DFT results

Formula, Space group, lab value, Method, Computed smallest direct gap [eV]
ordered GaTe₀.₅Se₀.₅, "P6̄m2, #187", "GaTe0.5Se0.5 (alloy, monoclinic, C2/m): band gap 1.8 eV (nanostructure, photoluminescence)", rSCAN, 0.467